RbNaO in P4/nmm, tetragonal, at p = 1.5 GPa / PBEsol / V/N: 20.7 Å3/atom
ScCu2InO4 in C2/m, +2% biaxial strain in the (010) plane / PBEsol+U / V/N: 13.6 Å3/atom
sodium bismuth sulfide in I41/amd, tetragonal / PBEsol / V/N: 22.9 Å3/atom
ordered In0.4Ga0.6As in I-4m2, tetragonal, uniaxial strain ∥ [110]: +1.5% / PBEsol / lowest zone-centre optic mode frequency (negative when imaginary): 45.15 cm⁻¹
InB2P3 in R3 / PBE / hole effective mass (harmonic mean over directions): 0.344 mₑ
ScSbSeTe2, freestanding sheet / HSE06 / calculated band gap: 1.29 eV
chalcopyrite magnesium silicon arsenide / LDA / Debye temperature (elastic): 325.0 K
La2AgZnSb4 in P-4m2, tetragonal, -2% (001) biaxial strain / PBE / density of states within about 0.2 eV of the Fermi energy: 0.222 states/eV per atom / E_strained − E_unstrained: 7.445 meV/atom / half-trace of the in-plane stress tensor (compression negative): -2.216 GPa
selenium in Pm-3m, cubic / r2SCAN+D3(BJ) (remark: doubtful: it includes the strain energy of another functional's geometry) / structural energy difference relative to the P3121 form: 191.8 meV/atom
TaW3Se5Te3 in Pm, monoclinic, uniaxial strain ∥ [100]: +1.5% / PBE+D3(BJ) (remark: doubtful: the cell may not be fully relaxed) / mean lateral strain ε_lat: -0.319 %
IrCuAl2 in P63mc, hexagonal, uniaxial strain ∥ [1-100]: +2.4% / PBE / density of states within about 0.2 eV of the Fermi energy: 0.418 states/eV per atom
ScFeCl6, freestanding sheet, under an in-plane biaxial strain of +1% / PBE / electron affinity χ: 6.50 eV
RbAgF3 in Pm-3m, cubic, uniaxial strain ∥ [111]: -0.5% / r²SCAN / lowest zone-centre optic mode frequency (negative when imaginary): 77.56 cm⁻¹
gamma′-tetrairon nitride in Pm-3m, cubic / BLYP / V/N: 11.4 Å3/atom; vs measured: Fe4N (P-43m): volume = 10.89 Å³/atom (diffraction)
BiSbSeTe2 in R3m, rhombohedral / HSE06 / calculated band gap: 0.27 eV
NbWSe4 in P-6m2, hexagonal, biaxially strained by -3.6% in the (0001) plane, cell otherwise fixed / GFN1-xTB (tight binding) / lowest zone-centre optic mode frequency (negative when imaginary): 27.32 cm⁻¹
CrFeHgZn in P4mm, tetragonal, at p = 8 GPa / PBE (remark: not the ground state) / density of states within about 0.2 eV of the Fermi energy: 0.783 states/eV per atom / mean Fermi velocity ⟨vF⟩: 2.188 10⁵ m/s / spin polarization P close to the Fermi level: -44.41 % / maximum site-projected spin moment: 2.716 μ_B
MoTaS4 in P-6m2, hexagonal, using the MoReS4 cell parameters / PBE+D3(BJ) / average nearest-neighbor distance: 2.413 Å / mean distance d_avg of the 6 nearest atoms from the Ta site: 2.432 Å
ordered Hf0.5Zr0.5N in P-6m2, hexagonal, -1.2% (0001) biaxial strain / PBEsol / density of states within about 0.2 eV of the Fermi energy: 0.267 states/eV per atom / E_strained − E_unstrained: 6.724 meV/atom / half-trace of the in-plane stress tensor (compression negative): -7.606 GPa
Ge3Si2C in P3m1, +2% biaxial strain in the (11-20) plane, other dimensions held / PBEsol / average nearest-neighbor distance: 2.186 Å / minimum first-shell distance around Si: 1.908 Å / distance from Si to its farthest first-shell neighbor: 2.457 Å
pseudocubic cadmium indium selenide, uniaxial strain ∥ [100]: -3.6% / PBE+D3(BJ) / E_strained − E_unstrained: 2.672 meV/atom / axial stress under uniaxial loading (tensile positive): -0.736 GPa
Pb2HfZrO6 in P4/mmm, tetragonal, at p = 4 GPa / AM05 / calculated band gap: 2.41 eV
ordered Hf0.5Ti0.5Si2 in Amm2, orthorhombic / LDA (remark: doubtful: it includes the strain energy of another functional's geometry) / E_f: -0.66 eV/atom
TiTaAlC in P63mc, hexagonal / r²SCAN / density of states within about 0.4 eV of the Fermi energy: 0.322 states/eV per atom